Calculations on Na2LiGaAs2 (sodium lithium gallium arsenide) (#64) with HSE06 yield an average volume per atom of 20.7 A^3/atom. Experimentally, it has a volume of 20.82 Å³/atom (diffraction).
With RPBE, we obtain for Fe3B2 (iron boride) (#127) (compare: mixture) a RPBE equilibrium volume of 8.97 A^3/atom, an E_form (GGA-RPBE) of -0.277 eV atom⁻¹ and a maximum atomic moment m_max at the RPBE level of 2.26 Bohr magnetons.
Calculations on Y2Pd12Ge7 (yttrium palladium germanide) (#147) with r2SCAN yield a computed bandgap of 0.00 eV.
Calculations on Fe7Ni5 (P4/mmm) (double counting: fixed, bands: pbesol, kelvin: 600) with PBEsol+DMFT at 600 K with a fixed double counting, paramagnetic yield a band gap of the paramagnetic state from DMFT of 0.0 eV, a largest long-lived local moment of the paramagnet along a single axis from dynamical mean-field theory of 2.15 Bohr magnetons and a maximum DMFT instantaneous local moment √⟨m_z²⟩ of 2.54 Bohr magnetons.
With r2SCAN, we obtain for Ca3CdO4 (calcium cadmium oxide) (#65) a net spin moment of 0.00 μB/atom.
With r2SCAN+rVV10, we obtain for CaLaCrVO6 (Pc) a volumetric mass density of 5.62 g cm⁻³, a decomposition energy (negative if stable) of 14 meV atom⁻¹ and a crystal binding energy relative to isolated atoms of 6.38 eV atom⁻¹.
Calculations on ordered Mg0.5Hg0.5O (#166) with AFQMC on cohesion (against r2SCAN) yield an AFQMC correction to the cohesive energy of -0.04 eV atom⁻¹.
Calculations on Sr2MnReO6 (strontium manganese rhenium oxide) (#12) with r2SCAN+U yield an average volume per atom of 12.8 A^3/atom.
Calculations on HfAl4C4 (hafnium aluminum carbide) (#164) with r2SCAN yield an E_f of -0.41 eV atom⁻¹.
Calculations on trimagnesium diphosphide (#164) with r2SCAN yield an E_f of -0.79 eV atom⁻¹. Experimentally, Mg3P2 (Ia-3) has a formation enthalpy of -0.9631 eV/atom (298 K, relative to white phosphorus).
With HSEsol, we obtain for ordered Mg0.25Zn0.75S (#121) a computed bandgap of 3.54 eV. Experimentally, Mg0.25Zn0.75S (alloy, P63mc) has a band gap of 3.95 eV (film, 300 K, optical transmission).
Calculations on (SOF3)(AsF6) (#62) with r2SCAN+rVV10 yield an E_f of -2.02 eV atom⁻¹.
With r2SCAN, we obtain for LiMnIrH6 (lithium manganese iridium hydride) (#216) a net spin moment of 0.00 μB/atom.
Calculations on ScSbTe3 (#62) with r2SCAN+D4 yield a computed bandgap of 0.88 eV.
Calculations on K4CdAs2 (potassium cadmium arsenide) (#166) with r2SCAN+rVV10 yield a volumetric mass density of 2.64 g cm⁻³, a decomposition energy (negative if stable) of -27 meV atom⁻¹ and a crystal binding energy relative to isolated atoms of 2.12 eV atom⁻¹.
Calculations on the Y-Co compound Y13Co2 (#12) with r2SCAN yield a volumetric mass density of 4.68 g cm⁻³, a decomposition energy (negative if stable) of 34 meV atom⁻¹, a crystal binding energy relative to isolated atoms of 4.20 eV atom⁻¹ and a total DOS at the Fermi energy of 0.87 per eV per atom.
With HSE06 fit to orders, we obtain for SrNi4O8 (strontium nickel oxide) (#166) (transition: Néel) a HSE06 Weiss constant from a fit to ordered spin states of -17 K.
With r2SCAN, we obtain for the Zr-Co-Ga compound ZrCoGa (#189) a rigidity modulus of 73 GPa and a Young's modulus of 187 GPa.
With r2SCAN+rVV10, we obtain for KLiS (potassium lithium sulfide) (#129) an E_f of -1.44 eV atom⁻¹.
Calculations on the (011) surface plane of NaP5 (sodium phosphide) (#62) with r2SCAN yield an E_surf of 0.57 J m⁻².
With G0W0 from HSE06, we obtain for ordered ZnSe0.8S0.2 (#82) a min. E_g^dir (G0W0, HSE06 start) of 3.15 eV and a minimum direct gap minus fundamental gap (G0W0 on HSE06) of 0.00 eV. Measurements on ZnSe0.8S0.2 (P63mc) find a band gap of 2.84 eV (nanostructure, UV-vis absorption edge).
With diffusion Monte Carlo on cohesion (with LDA's fixed nodes), we obtain for Sr2OI2 (#72) a DMC atomization energy per atom of 4.18 eV atom⁻¹.
Calculations on cubic gadolinium sesquioxide with HSE06 yield a computed minimum direct band gap of 5.18 eV. When Gd2O3 (C2/m) is measured, the optical gap is 5.1 eV (roughly, at an unstated temperature, by electron energy-loss spectroscopy, on a thinned polycrystal).
With derived from G0W0 from HSE06, we obtain for ordered CdSe0.75S0.25 (#215) a band gap increase from HSE06 to G0W0 of 0.43 eV.
With r2SCAN, we obtain for HgAs2O6 (P-31m) a computed bandgap of 1.50 eV.
Calculations on Ag2GaBS4 (#82) with r2SCAN yield a bulk modulus K of 80 GPa.
Calculations on Al2SiTe (#122) with r2SCAN yield an average volume per atom of 26.4 A^3/atom.
Calculations on the Pr-Sn compound PrSn2 (#65) with r2SCAN+rVV10 yield an E_f of -0.73 eV atom⁻¹.
Calculations on TiNbB2 (Amm2) with PBEsol+DMFT at 600 K with a fixed double counting, paramagnetic yield a band gap of the paramagnetic state from DMFT of 0.0 eV, a ratio of the DMFT effective mass to the band mass of 1.10, a DMFT electronic specific heat coefficient per formula unit of 4.5 mJ/(mol K²), a maximum DMFT instantaneous local moment √⟨m_z²⟩ of 1.70 Bohr magnetons and a largest long-lived local moment of the paramagnet along a single axis from dynamical mean-field theory of 0.10 Bohr magnetons.
With HSE06, we obtain for ordered Hg0.4Cd0.4Zn0.2Te (#5) a computed minimum direct band gap of 1.00 eV.
Calculations on MgBeSi2P4 (#82) with r2SCAN+rVV10 yield a net spin moment of 0.00 μB/atom.
Calculations on Sr2Cu2O5 (strontium copper oxide) (#33) with r2SCAN+U+rVV10 yield an average volume per atom of 14.4 A^3/atom.